Calculated properties

We ran DFT (PBEsol) on Cu8Ga (space group I4/mmm, tetragonal) and found that its volume per atom is 11.6 Å^3/atom.
When PtS2 (space group P63mc, hexagonal) is calculated with rev-vdW-DF2, the volume per atom is 19.2 Å^3/atom. In experiments on PtS2 (P-3m1), the volume is 18.26 Å³/atom (diffraction).